Calculated properties

According to DFT (PBEsol), HgZn2SeTe2 (Imm2) has a V/N of 28 Å³ per atom.
According to WC, NbZr3 (Pmm2) (lattice fixed to that of HfZr3) has a DOS within ~0.2 eV of E_F of 1.554 states/eV per atom and an average v_F of 3.177 10⁵ m/s.
At the DFT (PBEsol) level, Y2La2O (P4/mmm) shows a c-axis resistivity–mean free path product of 14.79 10⁻¹⁶ Ω m².
At the r2SCAN0 level, Cd4Zn3S6Se (R3m) (at 3 GPa) shows a V/N of 22 Å³ per atom.
At the PET-MAD-S 1.6 (machine-learned potential) level, 8H-SiC (pressurized to 4 GPa) shows a V/N of 10 Å³ per atom. When SiC (8-layer polytype, P63mc) at ambient pressure is measured, the volume is 10.34 Å³/atom (diffraction).
According to DFT (PBEsol), half-Heusler HfPtPb (F-43m) has a formation energy from the elements of -0.7 eV/atom.
At the r2SCAN meta-GGA level, RuPt2Li (P4/mmm) shows an ab-plane electron-phonon resistivity at room temperature of 11.45 μΩ-cm, a ρ_c (phonon-limited, 300 K) of 35.87 μΩ-cm, an electron-phonon mass enhancement parameter λ of 0.471 and a mean free path l_e of conduction electrons at room temperature of 5.345 nm.
At the PBEsol+D3 level, CuAlTe2 (I-42d) (-2.4% biaxial strain in the (001) plane, other dimensions held) shows a lowest zone-center optical phonon frequency (negative if imaginary) of 31.35 1/cm.
At the HSE06 hybrid DFT level, HgZnCdSe3 (Cc) (+1% uniaxial strain along [010]) shows a longest Zn bond length in the first coordination shell of 2.495 Å and an average transverse strain of -0.331 %.
According to rev-vdW-DF2, RhCuAl3 (I4mm) has a DOS within ~0.2 eV of E_F of 0.331 states/eV per atom.
According to r2SCAN+D3(BJ), Sn2O3 (C2/m) (remark: without LO-TO splitting) has a top zone-centre optical mode of 687 1/cm.
At the HSE06 hybrid DFT level, AgAuSn (I4mm) shows a V/N of 20 Å³ per atom.
According to N12, InGa2P3 (P6_3mc) has a formation energy from the elements of -0.3 eV/atom.
According to DFT (PBEsol), Ni3PdGa8 (Pm-3m) (remark: doubtful) has a DOS within ~0.4 eV of E_F of 0.357 states/eV per atom.
According to DFT (PBEsol), Sr2IrPtCN (F222) has a formation energy from the elements of -0.5 eV/atom.
According to r2SCAN meta-GGA, HfGe2 (Fddd) has a mass density of 10.19 g cm⁻³, a mean nearest-neighbour distance of 2.707 Å, a length of lattice vector a of 5.231 Å, a unit-cell parameter b of 8.914 Å, a c-axis length of 9.057 Å and an average nearest-neighbor distance at the 10-coordinate Hf site of 2.890 Å.